| compound | space group | case | method | remark | result | lab value |
|---|---|---|---|---|---|---|
| Co2Al9 (102) | P21/c, No. 14 | no spin | DFT (r2SCAN) | - | surface energy σ 1.54 J m-2 | - |
| orthorhombic antiperovskite Ba3SiO | - | - | r2SCAN+rVV10 | - | net magnetization 0.00 μB per atom | - |
| CaAu2Ga8 | I4/mmm, No. 139 | start: r²SCAN | G₀W₀@r2SCAN | - | G0W0 quasiparticle lifetime of electrons 2 eV above the Fermi level 14.7 fs; electron inelastic mean free path λ at 2 eV in the G0W0 approximation 8.5 nm; G0W0 quasiparticle lifetime of holes 2 eV below the Fermi level 10.8 fs; hole IMFP at 2 eV (G0W0) 8.2 nm; electron inelastic mean free path λ at 5 eV in the G0W0 approximation 1.5 nm | - |
| Ba4Pb3Ti4Nb4O24 | R-3m, No. 166 | - | r2SCAN, with independent particles | - | imaginary part of the film's refractive index at 248 nm 1.53; real part of the film's complex refractive index at 248 nm 2.80 | - |
| K2(NO3)(N3) | Pmn21, No. 31 | - | r2SCAN+rVV10 | - | net magnetization 0.00 μB per atom | - |
| ScB2C2 | P4/mbm, No. 127 | - | DFT (r2SCAN) | - | elastic shear modulus 117 GPa; elastic modulus 291 GPa | - |
| Tl2NbS2 | P63/mmc, No. 194 | - | vdW-DF-cx | - | formation enthalpy -0.77 eV/atom | - |
| Hg3TeI4 | Cc | - | hybrid DFT (HSE06) | - | computed bandgap energy 2.45 eV | - |
| LuMg2S3 (0001) | P-3m1, No. 164 | - | r2SCAN+rVV10 | - | surface energy σ 0.81 J m-2 | - |
| Na3Ag2AuS3 | Cmcm, No. 63 | - | r2SCANh | - | static relative permittivity 6.9 | - |
| MoRe4N3 | P-6m2, No. 187 | - | the RPA on the rivals' mixture (on r2SCAN's orbitals) | - | energy above the mixture of competing phases (RPA) 97 meV atom⁻¹ | - |
| SiC | Pmn21 | - | DFT (r2SCAN) | - | atomic volume 10.5 Å3/atom | SiC (R3m): volume 10.33 Å³/atom (diffraction) |
| LiSrB2 (001) | I4/mmm, No. 139 | - | r2SCAN+rVV10 | - | work function φ 3.59 eV | - |
| TlBiS4 | P4/nbm, No. 125 | - | vdW-DF3-opt2 | - | atomic volume 24.2 Å3/atom | - |
| Ag3TaS4 | Pmn21 | - | a learned potential, harmonic, on a structure that the potential relaxed and DFT didn't | - | MLIP-predicted lowest ω_opt(Γ) (< 0 if imaginary) 12 cm^-1; maximum phonon frequency at Γ from a machine-learned interatomic potential (no NAC) 432 cm^-1; lowest phonon frequency at cell-doubling wavevectors from a machine-learning potential (negative if imaginary) -4 cm^-1; MLIP maximum phonon frequency 444 cm^-1 | - |
| Al4BiSb3 | R3m, No. 160 | - | DFT (r2SCAN) | - | K0 53 GPa | - |
| InSb2Se4Cl | C2/m, No. 12 | - | DFT (r2SCAN) | - | atomic volume 28.2 Å3/atom | - |
| MgVO2 | R-3m | - | Boltzmann equation in r2SCAN+U | - | off-diagonal share of the phonon thermal conductivity at 300 K in an r2SCAN+U BTE calculation 0.94 %; r2SCAN+U BTE mode-averaged phonon linewidth normalized by frequency at 300 K 0.57 % | - |
| Zn2BeTe3 | Cc, No. 9 | - | hybrid DFT (HSE06) | - | computed bandgap energy 2.82 eV | - |
| Y3Pd7Au2 | P4/mmm, No. 123 | pair: Au Pd | a learned potential | - | lowest energy to swap two atoms with a machine-learned force field (MLFF-optimized cells, not reoptimized by DFT) -0.12 eV; lowest alternative site-ordering energy with the crystal as zero, by MLIP on cells optimised with the MLIP and not DFT (smallest cells, or any cell when clearly below zero) -5 meV atom⁻¹ | - |
| CoOs2As4P2 | P-1, No. 2 | - | DFT (r2SCAN) | - | density 9.41 g/cm3; ΔE vs. competing phases 33 meV atom⁻¹; cohesion energy 4.72 eV/atom | - |
| CoPd2 | Immm, No. 71 | - | DFT (r2SCAN) | - | net magnetization 0.91 μB per atom | - |
| SmRhIn | P-62m, No. 189 | - | DFT (r2SCAN) | 4f moments left out | net magnetization 0.00 μB per atom | - |
| La3N2F3 | C2/m | - | r2SCANh | - | formation enthalpy -3.01 eV/atom | - |
| RhAsSe | Pbca, No. 61 | - | r2SCAN+rVV10 | - | K0 145 GPa | - |
| SrLaC4 | I41/amd, No. 141 | - | DFT (r2SCAN) | - | minimum principal-axis plasma energy ħω_p,min 2.95 eV; ratio of the second-largest to the largest principal plasma energy 1; integrated solar absorptance A_sol of an optically flat surface 49 %; visible light transmittance of a film 10 nm thick 94 %; plasmonic figure of merit −ε′/ε″ at 633 nm 1.12; power reflection coefficient at 633 nm 31 % | - |
| Pt3Pb2Sb | Cmcm | (110) surface | DFT (r2SCAN) | - | surface energy σ 0.78 J m-2 | - |
| InN | Pnma, No. 62 | - | DFT (r2SCAN) | - | formation enthalpy -0.06 eV/atom | InN (wurtzite, P63mc): formation enthalpy -21 kJ/mol (298 K) |
| NiAgAl2 | Fm-3m, No. 225 | - | DFT (r2SCAN) | - | density 6.62 g/cm3; cohesion energy 3.93 eV/atom; density of states at the Fermi level 0.227 per eV per atom | - |
| BeTa2SiO8 | I-4m2, No. 119 | - | hybrid DFT (HSE06) | - | computed Eg^dir 4.90 eV; density 7.46 g/cm3; ΔE vs. competing phases 70 meV atom⁻¹ | - |
| Al2Th2O5S2 | I4/mmm, No. 139 | - | DFT (r2SCAN) | - | formation enthalpy -3.13 eV/atom | - |
| Be5PoTe4 | R3m, No. 160 | temperature: 300, mass of: Po, mass: 79.0 | Boltzmann equation in r2SCAN+rVV10, with Po's mass set to 79 | - | relative coherence contribution to the lattice thermal conductivity at 300 K (BTE, r2SCAN, one element's mass changed) 0.24 %; relative weight of four-phonon processes in the scattering of heat-conducting phonons at 300 K after changing the mass of one atomic species (r2SCAN Boltzmann transport) 12.6 %; Λ50 at 300 K (phonon BTE, r2SCAN, mass of one element changed) 151.2 nm; a-axis lattice thermal conductivity κ_lat at 300 K with mass substitution on one element (r2SCAN, phonon BTE) 66.26 W/m·K; phonon thermal conductivity along the b axis at T = 300 K from r²SCAN Boltzmann transport calculations with the mass of one atomic species modified 66.26 W/m·K; c-axis lattice thermal conductivity at 300 K from the Boltzmann transport equation in r2SCAN with the atomic mass of one element altered 35.76 W/m·K | - |